Computed values

Calculations on monoclinic C₆H₇NO₃S (P2₁/c, monoclinic) with r2SCAN+rVV10 yield a calculated Eg (direct) of 4.36 eV.
Calculations on monoclinic C₁₂H₁₄N₂O₂S (P2₁, monoclinic) with r2SCAN+rVV10 yield a calculated Eg (direct) of 3.89 eV.
Calculations on orthorhombic FrVTeO₆ (Imma, orthorhombic) with DFT-HSE06 yield a calculated Eg (direct) of 2.88 eV, a calculated band gap including spin-orbit coupling of 2.85 eV and a calculated minimum direct band gap with spin-orbit coupling of 2.88 eV.
Calculations on orthorhombic Sr₂GaSbS₅ (Cmc2₁, orthorhombic) with DFT-HSE06 yield a calculated Eg (direct) of 2.36 eV, a calculated band gap including spin-orbit coupling of 2.04 eV and a calculated minimum direct band gap with spin-orbit coupling of 2.32 eV.
With DFT-r2SCAN, we obtain for FrY(BH4)4 (I41/a) a calculated Eg (direct) of 6.61 eV, a calculated band gap including spin-orbit coupling of 6.59 eV and a calculated minimum direct band gap with spin-orbit coupling of 6.60 eV.
Calculations on orthorhombic RbTl₂VCl₅ (Immm, orthorhombic) with DFT-HSE06 yield a calculated Eg (direct) of 3.51 eV and a calculated band gap including spin-orbit coupling of 3.24 eV.
Calculations on monoclinic KH₂F₃ (C2/c, monoclinic) with DFT-HSE06 yield a calculated Eg (direct) of 9.66 eV and a calculated band gap including spin-orbit coupling of 9.64 eV.
With DFT-HSE06, we obtain for monoclinic Li₂MgNpSe₄ (P2/m, monoclinic) a calculated Eg (direct) of 1.98 eV.
Calculations on KSrCrBr6 (P-31c) with r2SCAN+U+rVV10 yield a calculated Eg (direct) of 2.37 eV.
With DFT-HSE06, we obtain for hexagonal Pr(OH)₃ (P6₃/m, hexagonal) (remark: 4f levels left out) a calculated Eg (direct) of 5.39 eV.
Calculations on trigonal K₃ScTa₂O₈ (P3̄m1, trigonal) with DFT-r2SCAN yield a calculated Eg (direct) of 4.75 eV and a calculated band gap including spin-orbit coupling of 4.60 eV.
With r2SCAN+rVV10, we obtain for tetragonal Rb₂SnBr₆ (I4/m, tetragonal) a calculated Eg (direct) of 1.61 eV and a calculated band gap including spin-orbit coupling of 1.52 eV.
With r2SCAN+rVV10, we obtain for triclinic AgHgI₂ (P1̄, triclinic) a calculated Eg (direct) of 2.21 eV and a calculated band gap including spin-orbit coupling of 1.70 eV.
With DFT-r2SCAN, we obtain for tetragonal Sr₃O(CO₄) (I4/mcm, tetragonal) a calculated Eg (direct) of 5.47 eV.
With DFT-HSE06, we obtain for C15H10ClFO (P-1) a calculated Eg (direct) of 2.95 eV and a calculated band gap including spin-orbit coupling of 2.95 eV.
With r2SCAN+rVV10, we obtain for tetragonal Cs₂Hg₂GeBr₄ (I4/mmm, tetragonal) a calculated Eg (direct) of 0.56 eV and a calculated band gap including spin-orbit coupling of 0.00 eV.
With DFT-HSE06, we obtain for Sr2GeSe4 (Ama2) a calculated Eg (direct) of 2.70 eV and a calculated band gap including spin-orbit coupling of 2.63 eV. In experiments on it, the band gap is 2.0 eV (optical).
With r2SCAN+U+rVV10, we obtain for monoclinic GaV₂Cl₆ (C2/m, monoclinic) a calculated Eg (direct) of 0.92 eV.
With DFT-HSE06, we obtain for orthorhombic KNaCe₂S₄ (Imma, orthorhombic) a calculated Eg (direct) of 2.52 eV.
Calculations on C8H12N2O3 (P21) with DFT-HSE06 yield a calculated Eg (direct) of 6.84 eV and a calculated band gap including spin-orbit coupling of 6.84 eV.
Calculations on hexagonal CaMgSi (P6̄2m, hexagonal) with DFT-HSE06 yield a calculated Eg (direct) of 0.33 eV, a calculated band gap including spin-orbit coupling of 0.33 eV and a calculated minimum direct band gap with spin-orbit coupling of 0.33 eV. In the lab, CaMgSi (Pnma) shows a band gap of 0.26 eV (photoemission).
Calculations on trigonal CsPr(SeO₄)₂ (P3̄, trigonal) with DFT-r2SCAN (remark: 4f levels left out) yield a calculated Eg (direct) of 4.94 eV.
Calculations on orthorhombic TlEuMo₂O₈ (Pbcn, orthorhombic) with DFT-r2SCAN yield a calculated Eg (direct) of 0.38 eV and a calculated band gap including spin-orbit coupling of 0.32 eV.
Calculations on monoclinic Na₃PuBr₇ (Cm, monoclinic) with DFT-HSE06 yield a calculated Eg (direct) of 1.61 eV.